Calculated properties

[DD-r2SCANH] γ-silicon nitride: calculated energy band gap = 5.45 eV; vs expt.: band gap = 4.8 eV (cubic spinel, powder, soft X-ray absorption and emission spectroscopy)
[DFT-PBEsol] Heusler MnCo2Sn: minimum optical phonon frequency ω_min at the Γ point (imaginary modes negative) = 208.8 cm⁻¹
[DFT-r2SCAN] thallium tin mercury telluride (Tl2SnHg2Te4) (space group #12): calculated energy band gap = 0.32 eV
[DFT-PBEsol] hafnium tungsten titanium oxide (HfW2TiO8) (space group #44): compression modulus = 251 GPa
[HSE06+D3(BJ)] Ga2BiSbSe4Te2 (space group #8), fixed In2BiSbSe4Te2 cell: calculated energy band gap = 0.30 eV
[DFT-r2SCAN] Ni2InF8 (space group C2/m), on the lattice of Pd2InF8: density of states within about 0.4 eV of the Fermi energy = 0.285 states/eV per atom, spin polarization near the Fermi level = -82.74 %, largest single-site spin moment (m_max) = 1.988 μ_B
[SevenNet-0 (machine-learned potential)] zirconium titanium niobium nitride (ZrTi2NbN4) (space group #123): Voigt–Reuss–Hill shear modulus = 114.8 GPa, E_VRH = 304.1 GPa, elastic stiffness constant C11 = 452.0 GPa, elastic stiffness constant C12 = 309.7 GPa, elastic stiffness constant C13 = 127.8 GPa, elastic stiffness constant C33 = 559.9 GPa
[GFN1-xTB (tight binding)] PbSe2 (space group I4/mcm), +0.75% uniaxial strain along [100] (remark: without LO-TO splitting): highest-frequency Γ mode without LO–TO splitting = 300 cm⁻¹